## Co$_3$Ni$_4$Si$_{13}$As [R3]
DFT-r2SCAN results
volume: 12.9 Å^3/atom

## Ta3Ru [P4/mmm], spin-orbit: if heavy
Ziman's formula (on r²SCAN's electron-phonon coupling, with PBEsol's spin-orbit correction) results
r2SCAN phonon-limited temperature coefficient of resistivity α at 300 K with any correction for spin-orbit coupling: 0.363 % per K

## sodium cuprate(III) [Cmcm], temperature: 300
Boltzmann equation in PET-MAD, on a structure that the potential relaxed and DFT didn't results
average phonon thermal conductivity at 300 K from Boltzmann transport with an ML potential: 13.02 W/(m·K)
maximum directional lattice thermal conductivity κ$_{lat}$ at T = 300 K (BTE with MLIP force constants): 30.06 W/(m·K)
smallest eigenvalue of κ$_{lat}$ (ML potential, phonon BTE, T = 300 K): 3.59 W/(m·K)
lattice thermal conductivity anisotropy ratio κ$_{max}$/κ$_{min}$ at 300 K (BTE, machine-learned potential): 8.37
mean lattice contribution to the thermal conductivity at 300 K with all elements monoisotopic (Boltzmann equation, machine-learnt potential): 13.11 W/(m·K)
average phonon linewidth-to-frequency ratio at 300 K from the Boltzmann transport equation with a machine-learned interatomic potential: 2.50 %

## zircon-type yttrium orthovanadate
DFT-r2SCAN results
formation energy: -3.30 eV atom⁻¹

## Sc$_2$SeS [P-6m2]
DFT-r2SCAN results
incompressibility: 95 GPa

## GeO2 [Pbcn]
an optimally tuned hybrid (PBE-based) results
tuned short-range exact-exchange admixture: 27.0 %
position variance ⟨r²⟩ − ⟨r⟩² of the tuning Wannier function: 0.79 Å²

## FeCoAl [P3m1]
DFT-r2SCAN results
formation energy: -0.29 eV atom⁻¹

## Bi$_3$Te$_4$ [R-3m]
vdW-DF-cx results
volume: 33.6 Å^3/atom

## wurtzite GaP [P63mc]
DFT-r2SCAN results
modulus of rigidity (G): 57 GPa
modulus of elasticity: 141 GPa
measured: GaP (F-43m): shear modulus = 56.5 GPa, Young's modulus = 140 GPa

## YNiSb [R3m], temperature: 300
Boltzmann equation in PET-MAD, on a structure that the potential relaxed and DFT didn't results
average phonon thermal conductivity at 300 K from Boltzmann transport with an ML potential: 3.55 W/(m·K)
maximum directional lattice thermal conductivity κ$_{lat}$ at T = 300 K (BTE with MLIP force constants): 3.61 W/(m·K)
smallest eigenvalue of κ$_{lat}$ (ML potential, phonon BTE, T = 300 K): 3.42 W/(m·K)
lattice thermal conductivity anisotropy ratio κ$_{max}$/κ$_{min}$ at 300 K (BTE, machine-learned potential): 1.05
mean lattice contribution to the thermal conductivity at 300 K with all elements monoisotopic (Boltzmann equation, machine-learnt potential): 3.60 W/(m·K)
average phonon linewidth-to-frequency ratio at 300 K from the Boltzmann transport equation with a machine-learned interatomic potential: 1.00 %
measured: YNiSb (F-43m): thermal conductivity = 2.3 W/(m K) (300 K, lattice part)

## vaterite lutetium borate [C2/c]
PBE0 results
formation energy: -3.23 eV atom⁻¹

## AlTi$_2$O$_4$ [Fd-3m], wavelength: 633, thickness: 10
PBEsol, for the best-conducting or the mean polarisation results
lowest plasmon energy ħω_p (highest-conductivity or averaged polarization): 2.65 eV

## Cu6Zn6Al [I4/mmm], (001) surface
DFT-r2SCAN results
E$_{vac}$ − E$_F$: 3.88 eV

## chalcopyrite silver aluminum selenide
DFT-HSE06 results
calculated VBM–CBM gap: 2.31 eV
measured: band gap = 2.55 eV (chalcopyrite)

## K$_2$TaNbO$_6$ [R3m]
DFT-HSE06 results
calculated minimum direct band gap: 3.58 eV

## Ti$_2$Nb$_3$W$_5$Si$_8$N$_{22}$ [P-6m2]
DFT-r2SCAN results
calculated VBM–CBM gap: 0.00 eV

## BeSiS$_3$ [C222$_1$]
DFT-HSE06 results
calculated VBM–CBM gap: 3.67 eV

## Li$_3$MgZrNb$_3$W$_4$O$_{24}$ [R3]
DFT-r2SCAN results
lowest principal piezoelectric d coefficient (E ∥ polar axis): 0.3 pC/N
maximum thickness-shear electromechanical coupling coefficient k²: 62.6 %
maximum e$_{31}$,f: 6.00 C m⁻²
maximum energy harvesting figure of merit e$_{31}$,f²/ε: 69.2 GPa

## Zr$_3$GeN [Cmcm], spin-orbit: if heavy
DFT-r2SCAN results
r2SCAN resistivity of a square wire of width 8 nm at 300 K, including any spin-orbit correction: 28.6 μΩ-cm

## Mg$_2$HgTe$_3$ [P6$_1$]
DFT-HSE06 results
calculated VBM–CBM gap: 2.03 eV

## CaCu2O3 [Pmmn]
r²SCAN+U+rVV10 results
lowest optic-mode frequency ω$_{opt}$,min: 80 cm-1

## PtGaIrSiS$_2$ [P2$_1$]
DFT-HSE06 results
volume: 16.5 Å^3/atom

## Be$_{12}$Sn$_2$O$_{15}$ [P3m1], temperature: 300
DFT-r2SCAN results
isotropic average of the lattice thermal conductivity tensor at 300 K without isotopic disorder (phonon Boltzmann equation, r2SCAN meta-GGA): 17.07 W/(m·K)
4-phonon to total scattering rate ratio for heat-carrying modes (phonon BTE, r2SCAN, 300 K): 2.8 %
mean free path above which phonons carry half of the heat at 300 K (Boltzmann transport, r²SCAN): 112.8 nm

## Mo$_3$O$_8$ [Cmmm]
r²SCAN, with independent particles results
k$_{film}$(365 nm): 0.76
refractive index n of the film at 365 nm: 2.80

## Ge2IrReS2 [Pm]
r²SCAN+rVV10 results
volumetric mass density: 10.05 g/cc
cohesive energy per atom: 5.34 eV atom⁻¹

## Ca$_2$Ti$_3$O$_8$ [C2/m]
PBE0 results
clamped-ion dielectric permittivity ε(∞): 4.05
lowest Γ-point optical vibrational wavenumber: 88 cm-1
ω$_{max}$(Γ) with LO–TO splitting: 778 cm-1

## LaAcAl2O6 [P4/mmm], (100) surface
DFT-r2SCAN results
surface formation energy: 1.69 J/m²

## Ba$_6$Mg$_{23}$Si [Fm-3m]
DFT-r2SCAN results
modulus of rigidity (G): 17 GPa
modulus of elasticity: 42 GPa

## Li$_3$Ti$_4$Ni$_4$In$_3$Sn [R3m]
HSE06 with spin-orbit coupling results
difference between the direct and fundamental band gaps (HSE06+SOC): 0.09 eV
E$_g$(HSE06) − E$_g$(HSE06+SOC): 0.00 eV

## MgAl4Te7 [Imm2]
HSEsol results
calculated minimum direct band gap: 1.57 eV
volumetric mass density: 4.49 g/cc

## Mn$_3$Al$_5$N$_8$ [P3m1]
DFT-r2SCAN results
volume: 10.8 Å^3/atom

## sodium erbium fluoride [P3]
DFT-r2SCAN results
incompressibility: 91 GPa